Calculated properties

Ga$_4$In$_2$P$_5$As (R3) by r2SCAN => a 6.885 angstrom, c 19.64 angstrom
Mg$_5$Sr$_2$Si$_3$ (Cmm2), K substituting for Sr (12-fold site), site fraction 1/6 by r2SCAN => a 6.373 angstrom, b 6.384 angstrom, c 11.90 angstrom, mean distance between the dopant and its 12 nearest neighbours 3.511 angstrom, lattice volume change on a per-atom basis 0.695 %
GaHf$_2$N (P6$_3$/mmc) by r2SCAN => a 3.204 angstrom, c 13.84 angstrom
Zr$_2$HfCo$_6$Si$_6$ (I4/mmm), Ni substituting for Co (site 2 of 2), doped with 16.7% nickel by r2SCAN => a 3.725 angstrom, c 28.75 angstrom, mean distance between the dopant and its 4 nearest neighbours 2.239 angstrom, lattice volume change on a per-atom basis 0.650 %
VTi$_3$C$_2$ (P6$_3$/mmc) by r2SCAN => a 3.002 angstrom, c 18.97 angstrom
Zr$_2$Sc$_2$N$_3$ (C2/m) by r2SCAN => a 10.71 angstrom, b 3.237 angstrom, c 5.572 angstrom, ρ 5.509 g/cm³, mean nearest-neighbor separation 2.212 angstrom, conventional-cell β 101.1 degrees
CdI2-type SiS2 (P-3m1) by r2SCAN+rVV10 => a 3.280 angstrom, c 5.877 angstrom
PrSF (P4/nmm) by PBEsol => a 3.882 angstrom, c 6.893 angstrom; vs lab value: a = 3.963, c = 6.927 Å (single crystal, 293 K, single-crystal X-ray diffraction)